compound & symmetry & functional & result & expt. \\
\hline
YbFeTeO$_6$ & P$\bar{3}$1c & r2SCAN+U & μ$_{0M}$ 0.43 T & - \\
Fe$_3$Ni$_{12}$Cu & P4/mmm & r2SCAN meta-GGA & μ$_{0M}$ 1.18 T; DOS spin polarization at E$_F$ -54 % & - \\
Zr$_3$Fe$_2$Zn$_3$ & P$\bar{6}$2m & r2SCAN meta-GGA & μ$_{0M}$ 0.27 T; DOS spin polarization at E$_F$ 19 % & - \\
RbTi$_2$Cl$_8$ & P$\bar{1}$ & r2SCAN+U+rVV10 & μ$_{0M}$ 0.037 T; DOS spin polarization at E$_F$ 100 % & - \\
Cs3RbTc2O8 & C2/m & r2SCAN meta-GGA & μ$_{0M}$ 0.075 T & - \\
RbNaAgF6 & C2 & r2SCAN meta-GGA & μ$_{0M}$ 0.070 T & - \\
K$_2$InNpCl$_6$ & C2/m & r2SCAN+U & μ$_{0M}$ 0.14 T & - \\
PuP$_2$O$_6$F$_2$ & C2/m & r2SCAN+rVV10 & μ$_{0M}$ 0.30 T & - \\
Ca3Fe4Mo6O24 & P-1 & r2SCAN+U & μ$_{0M}$ 0.30 T & - \\
CuPdRh$_2$O$_6$ & Cmmm & r2SCAN+U & μ$_{0M}$ 0.28 T; DOS spin polarization at E$_F$ -50 % & - \\
Cs$_5$FeO$_4$ & P2$_1$/c & r2SCAN+U+rVV10 & μ$_{0M}$ 0.12 T & - \\
MnNiPd$_2$ & P4/mmm & r2SCAN meta-GGA & μ$_{0M}$ 1.14 T; DOS spin polarization at E$_F$ -58 % & - \\
MnCoGa$_2$ & P4/mmm & r2SCAN meta-GGA & μ$_{0M}$ 0.59 T; DOS spin polarization at E$_F$ -14 % & MnCoGa2 (Fm-3m): saturation moment per atom = 0.335 μB (5 K, magnetometry) \\
NaPuSn$_2$Br$_8$ & P$\bar{1}$ & r2SCAN+rVV10 & μ$_{0M}$ 0.14 T & - \\
Ba3Fe3O8 & Amm2 & r2SCAN+U & μ$_{0M}$ 0.23 T; DOS spin polarization at E$_F$ 100 % & - \\
Ce$_2$Pt$_8$P & Amm2 & r2SCAN meta-GGA & μ$_{0M}$ 0.11 T; DOS spin polarization at E$_F$ 44 % & - \\
cubic double perovskite NaBa$_2$OsO$_6$ & - & r2SCAN meta-GGA & μ$_{0M}$ 0.082 T; DOS spin polarization at E$_F$ 97 % & saturation moment per atom = 0.02 μB (magnetization) \\
CaNbF$_6$ & C2/m & r2SCAN meta-GGA & μ$_{0M}$ 0.077 T & - \\
Sr$_5$Ga$_2$As & I4/mcm & r2SCAN meta-GGA & μ$_{0M}$ 0.10 T; DOS spin polarization at E$_F$ 32 % & - \\
Tl$_3$WF$_7$ & R3m & r2SCAN+U & μ$_{0M}$ 0.11 T & - \\
CeCoGe & P4/nmm & r2SCAN meta-GGA & μ$_{0M}$ 0.039 T; DOS spin polarization at E$_F$ -43 % & - \\
Sc5C & R-3m & r2SCAN meta-GGA & μ$_{0M}$ 0.21 T; DOS spin polarization at E$_F$ 6 % & - \\
TaMnP & P2$_1$/m & r2SCAN meta-GGA & μ$_{0M}$ 0.18 T; DOS spin polarization at E$_F$ 15 % & - \\
Rb$_5$N$_2$I$_4$ & P2/m & r2SCAN+rVV10 & μ$_{0M}$ 0.028 T & - \\